Simulation summary

formula  space group  case  theory  remark  atomic volume [Å³/atom]  experiment
AlGaB2P4  Amm2  -  SevenNet-l3i5 (machine-learned potential)  -  14.9  -
CoMn  Pmma  pressurized to 8 GPa  optB86b-vdW  -  9.9  -
CsPH2  Imm2  -  DFT-PBEsol  -  25.3  -
Ta3Ru  Pm-3n  -  PET-MAD-S 1.6 (machine-learned potential)  -  16.7  -
Sn3GeO8  P-4m2  pressurized to 5 GPa  DFT-r2SCAN  -  12.5  -
PbSrSO6  P312  -  PET-OMat-S (machine-learned potential)  -  13.9  -
Cu3Au-type Ir3V  -  -  DFT-HSE06  -  13.6  volume = 13.83 Å³/atom (diffraction)
double perovskite strontium aluminum niobate  -  ε_[111] = +4.5%, uniaxial  PET-MAD-S 1.6+D3(BJ) (machine-learned potential)  -  12.0  -
magnesium oxide (MgO)  F-43m  -  DFT-r2SCAN  -  11.8  MgO (Fm-3m): volume = 9.35 Å³/atom (300 K, diffraction)
SnCaN2  I-42d  -  B1WC  -  15.4  -
ZrSnNa2Se4  P2/m  -  BEEF-vdW  -  25.7  -
Be2BaN2  I4/mcm  -  PET-OMAD-S (machine-learned potential)  -  13.2  -
LaLuZrGa2  I-4m2  at 8 GPa  DFT-r2SCAN  -  22.6  -
KRbS5  Cm  pressurized to 4.5 GPa  DFT (LDA)  -  21.7  -
MnLiCsTe2  I-4m2  (001) biaxial strain, ε = +1.6%  DFT-HSE06  not the ground state  34.1  -
InBa3O  Pm-3m  (001) biaxial strain, ε = +1%  SevenNet-l3i5 (machine-learned potential)  -  34.7  -
Ga4Sb3P  P-43m  -  DFT (LDA)  -  25.8  -
Al2CuTi  P4/mmm  -  PET-OMat-S (machine-learned potential)  -  14.7  -
Ge2Sn4Se5Te  P3m1  -  DFT-PBEsol  -  25.5  -
L12 Pt3Hf  Pm-3m  (001) biaxial strain, ε = -1.5%  SevenNet-0 (machine-learned potential)  -  16.3  unstrained Pt3Hf (P63/mmc): volume = 15.83 Å³/atom (diffraction)
brownmillerite-type In2Sr2O5  -  ε_[100] = -0.8%, uniaxial  SG4  -  15.5  unstrained In2Sr2O5 (Ima2): volume = 15.46 Å³/atom (diffraction)
PdPtHf4  P4/mmm  ε_[001] = -1.2%, uniaxial  r2SCAN+SOC  -  19.1  -
BiPtEr  F-43m  -  PET-OMat-S (machine-learned potential)  -  25.1  -
AlAgTeSe  Pm  -  DFT-r2SCAN  -  27.9  -
Bi2TeS  R3m  -  OFR2  -  27.8  -
CBiO3  R-3m  -  sX-LDA  -  12.9  -
B4PAsSb2  Pmm2  pressurized to 2 GPa  DFT-HSE06  -  14.9  -
GaSc2N3  Pmmm  -  DFT-PBEsol  -  10.7  -
Zn2CdTe3  Cc  -  DFT-PBEsol  -  29.8  -
As4S3O  P1  -  HSE06+D3(BJ)  -  20.8  -
NiAgBi4  P4/mmm  -  DFT (LDA)  -  25.4  -
GaScY2N4  Pmmm  -  DFT-PBEsol  -  12.6  -